Calculated properties

Cu3 P1 Se4 (Pmn21) was studied in GGA-PBEsol (remark: doubtful), where its calculated largest energy gap near the Fermi level equals 0.371 eV. When it is measured, the band gap is 1.35 eV (optical band gap).
Within HSE, a neutral Se vacancy (2-fold site) in PbSe3 (Pnma) (32-atom cell) is found to have a calculated largest energy gap near the Fermi level of 0.485 eV and a calculated electronic gap between occupied and empty levels of 0.000 eV.
Vanadium incorporated on the W sublattice in monoclinic double perovskite Sr2CoWO6 (1 in 4) was studied in HSE (remark: doubtful), where its calculated largest energy gap near the Fermi level equals 1.114 eV.
Mo2 O9 Zn3 (P21/m) was studied in MVS, where its calculated largest energy gap near the Fermi level equals 3.706 eV and its calculated electronic gap between occupied and empty levels equals 3.706 eV.
Within SCAN+rVV10, a neutral Nb vacancy in a sheet of NbSe2I2 (30-atom cell) is found to have a calculated largest energy gap near the Fermi level of 0.729 eV and a calculated electronic gap between occupied and empty levels of 0.000 eV.
Within HSEsol, a neutral F monovacancy (V_F) in Cl2 Cs2 F4 Hf1 (C2/m) (36-atom cell) is found to have a calculated largest energy gap near the Fermi level of 4.847 eV, a calculated electronic gap between occupied and empty levels of 1.588 eV and a net magnetic moment of the simulation cell (spin only) of 1 Bohr magnetons.
Au1 I7 Pb2 (P-1) was studied in PBE0 (remark: doubtful), where its calculated largest energy gap near the Fermi level equals 2.358 eV.
Within HISS, a neutral O vacancy (next to 1 Li) in LiYMo3O8 (P3m1) (26-atom cell) is found to have a calculated largest energy gap near the Fermi level of 2.187 eV and a calculated electronic gap between occupied and empty levels of 2.187 eV.